First-principles data

## 1T-ZrTe2 [P-3m1]
r²SCAN+D3(BJ) results
unit cell dimension a: 3.983 Å
c-axis lattice parameter: 6.706 Å
observed: a = 3.94 Å (CdI2 type)

## stannite Cu$_{2}$CdSnTe$_{4}$, Ir dopant on a Cd site (Ir$_{\mathrm{Cd}}$), 1-in-4 replacement
DFT (r2SCAN) results
unit cell dimension a: 6.234 Å
c-axis lattice parameter: 12.23 Å
mean distance between the dopant and its 4 nearest neighbours: 2.549 Å
relative change in mean atomic volume: -1.829 %

## InGaPAs [P$\bar{4}$m2]
DFT (r2SCAN) results
unit cell dimension a: 4.079 Å
c-axis lattice parameter: 11.63 Å

## MgHf$_{2}$Ga$_{9}$ [P4/mmm], Ta dopant on a Hf site (Ta$_{\mathrm{Hf}}$), 1-in-8 replacement
DFT (r2SCAN) results
unit cell dimension a: 4.037 Å
c-axis lattice parameter: 12.52 Å
mean distance between the dopant and its 12 nearest neighbours: 2.857 Å
relative change in mean atomic volume: -0.366 %

## BaTiAs$_{2}$O$_{8}$ [C2/m], Ge dopant on an As site (Ge$_{\mathrm{As}}$), 1-in-8 replacement
hybrid DFT (HSE06) results
unit cell dimension a: 8.549 Å
unit-cell edge length b: 5.456 Å
c-axis lattice parameter: 7.782 Å
mean distance between the dopant and its 4 nearest neighbours: 1.748 Å
relative change in mean atomic volume: 0.600 %

## tetragonal thallium monosulfide [I4/mcm]
DFT (r2SCAN) results
unit cell dimension a: 7.874 Å
c-axis lattice parameter: 6.898 Å
ρ$_{calc}$: 7.343 g/cm^3
mean nearest-neighbor separation: 2.778 Å
mean separation ⟨d⟩ between thallium and its 4 closest neighbors: 2.982 Å
observed: a = 7.79, c = 6.79 Å (powder X-ray diffraction at room temperature), density 7.62 g/cm³ (tetragonal)

## tilasite (CaMgAsO$_{4}$F), Bi dopant on a Ca site (Bi$_{\mathrm{Ca}}$), 1-in-4 replacement
hybrid DFT (HSE06) results
unit cell dimension a: 6.754 Å
unit-cell edge length b: 8.974 Å
c-axis lattice parameter: 7.269 Å
mean distance between the dopant and its 7 nearest neighbours: 2.617 Å
relative change in mean atomic volume: 2.954 %

## Sr$_{2}$ScNbO$_{6}$ [C2/m]
DFT (r2SCAN) results
unit cell dimension a: 9.851 Å
unit-cell edge length b: 5.699 Å
c-axis lattice parameter: 5.731 Å

## Sn4S6SeTe [Cm], Ga substituting for Sn (next to 5 S and 1 Te), 1 in 8
DFT (r2SCAN) results
unit cell dimension a: 12.90 Å
unit-cell edge length b: 7.675 Å
c-axis lattice parameter: 7.354 Å
mean distance between the dopant and its 6 nearest neighbours: 2.593 Å
relative change in mean atomic volume: -2.440 %

## Cs2PtF6 [P-3m1], Sr substituting for Cs, 16.7% Sr
DFT (r2SCAN) results
unit cell dimension a: 6.105 Å
c-axis lattice parameter: 5.055 Å
mean distance between the dopant and its 12 nearest neighbours: 2.865 Å
relative change in mean atomic volume: -2.539 %

## InAlPSb [P222$_{1}$], Sn dopant on a Sb site (Sn$_{\mathrm{Sb}}$), 1-in-8 replacement
DFT (r2SCAN) results
unit cell dimension a: 6.020 Å
unit-cell edge length b: 6.083 Å
c-axis lattice parameter: 5.960 Å
mean distance between the dopant and its 4 nearest neighbours: 2.692 Å
relative change in mean atomic volume: 0.060 %

## α-molybdenum diboride
DFT (r2SCAN) results
unit cell dimension a: 3.019 Å
c-axis lattice parameter: 3.328 Å
observed: a = 3.05 Å (AlB2 (C32) type, boron-deficient, near 70 at.% B, X-ray diffraction)

## La$_{6}$BiSb$_{3}$Te$_{2}$ [P$\bar{1}$], Ba dopant on a La site (Ba$_{\mathrm{La}}$) (next to 1 Bi, 3 Sb and 2 Te), 1-in-18 replacement
DFT (r2SCAN) results
unit cell dimension a: 4.656 Å
unit-cell edge length b: 9.316 Å
c-axis lattice parameter: 10.42 Å
mean distance between the dopant and its 6 nearest neighbours: 3.400 Å
relative change in mean atomic volume: 1.338 %

## Mg$_{4}$Sc$_{5}$Al [P4/mmm]
DFT (r2SCAN) results
unit cell dimension a: 3.538 Å
c-axis lattice parameter: 17.89 Å
ρ$_{calc}$: 2.588 g/cm^3
mean nearest-neighbor separation: 3.063 Å
separation of the closest pair of atoms: 2.981 Å

## YFePdSi2 [I-4m2]
DFT (r2SCAN) results
unit cell dimension a: 3.981 Å
c-axis lattice parameter: 9.925 Å

## eta-Ta2N3 [Pnma]
DFT (r2SCAN) results
unit cell dimension a: 8.189 Å
unit-cell edge length b: 2.981 Å
c-axis lattice parameter: 8.149 Å
ρ$_{calc}$: 13.49 g/cm^3
mean nearest-neighbor separation: 2.124 Å
mean separation ⟨d⟩ between tantalum and its 7 closest neighbors: 2.170 Å
observed: a = 8.18, b = 2.968, c = 8.147 Å (powder X-ray diffraction, on the paper's own axes)

## Sc$_{3}$CoIn [P6$_{3}$/mmc], Ni dopant on a Co site (Ni$_{\mathrm{Co}}$), 1-in-6 replacement
DFT (r2SCAN) results
unit cell dimension a: 6.915 Å
c-axis lattice parameter: 5.067 Å
mean distance between the dopant and its 8 nearest neighbours: 2.507 Å
relative change in mean atomic volume: 0.255 %

## Co2AuTe4 [I41/amd]
DFT-PBEsol results
unit cell dimension a: 7.636 Å
c-axis lattice parameter: 10.79 Å

## GaB$_{4}$P$_{5}$ [R3m]
DFT (r2SCAN) results
unit cell dimension a: 3.322 Å
c-axis lattice parameter: 41.42 Å

## A15 V3Pd [Pm-3n], W substituting for Pd, 1 in 8
DFT (r2SCAN) results
unit cell dimension a: 4.787 Å
mean distance between the dopant and its 12 nearest neighbours: 2.666 Å
relative change in mean atomic volume: 0.413 %

## V$_{5}$Cu [P2/m]
DFT (r2SCAN) results
unit cell dimension a: 4.267 Å
unit-cell edge length b: 3.025 Å
c-axis lattice parameter: 6.389 Å
ρ$_{calc}$: 6.798 g/cm^3
mean nearest-neighbor separation: 2.497 Å
mean separation ⟨d⟩ between copper and its 14 closest neighbors: 2.745 Å

## Sr$_{2}$Zn$_{2}$Sb$_{2}$O [P6$_{3}$/mmc]
DFT (r2SCAN) results
unit cell dimension a: 4.458 Å
c-axis lattice parameter: 19.67 Å

## In2GaAl3As6 [P1], Zn substituting for Al (site 2 of 3), 1 in 12
DFT (r2SCAN) results
unit cell dimension a: 4.094 Å
unit-cell edge length b: 8.218 Å
c-axis lattice parameter: 9.213 Å
mean distance between the dopant and its 4 nearest neighbours: 2.457 Å
relative change in mean atomic volume: -0.143 %

## RhPd$_{14}$Ag [Amm2]
DFT (r2SCAN) results
unit cell dimension a: 9.090 Å
unit-cell edge length b: 5.531 Å
c-axis lattice parameter: 9.589 Å